## ZrPtSe2Te2 in P3m1, +1.5% strain applied along the [11-20] axis
r2SCAN+D3(BJ) results
lowest optical phonon at the zone centre (negative if imaginary): 27.04 cm⁻¹

## Y2O2BrI in P4mm, shear strain of +2.25% between the [110] and [001] directions
N12-SX results
theoretical band gap: 4.55 eV

## rutile iridium oxide, +2% strain applied along the [100] axis
PET-OMAD-S (machine-learned potential) results
energy relative to the unstrained cell: 1.073 meV/atom
uniaxial stress, positive in tension: 1.666 GPa

## In3GaS4Te2 in P1
hybrid DFT (HSE06) results
theoretical band gap: 2.25 eV

## ordered In0.5Ga0.5P in P-4m2, 2:2 superlattice
DFT-PBEsol results
volume: 22.7 Å³/atom

## titanium digermanide in I4/mmm, lattice fixed to that of WGe2
hybrid DFT (HSE06) results
theoretical band gap: 0.00 eV
measured: unstrained TiGe2 (Fddd): band gap 0 eV (metallic, no gap)

## palladium in R-3m
DFT-PBEsol results
volume: 14.7 Å³/atom
measured: Pd (Fm-3m): volume 14.75 Å³/atom (diffraction)

## ZrAg2Au in I4/mmm
MACE-MPA-0 (machine-learned potential) results
elastic constant C44: 50.22 GPa
Poisson's ratio (Hill average): 0.373
longitudinal speed of sound in a polycrystal: 3.716 km/s
transverse speed of sound in a polycrystal: 1.672 km/s
elastic Debye temperature: 212.3 K

## Ag8CuNi in Cmmm, (001) biaxial strain, ε = -3%
PET-OMAD-S (machine-learned potential) results
remark: without LO-TO splitting
top optical phonon: 223 cm-1

## K3AlGa2O6 in C2/m
DFT (r2SCAN) results
elastic Debye temperature: 586.5 K

## MgAs2 in I4122
AM05 results
mean electron mass: 0.15 m_e

## TaZrMo2P4 in Amm2
AM05 results
energy of formation: -0.93 eV/atom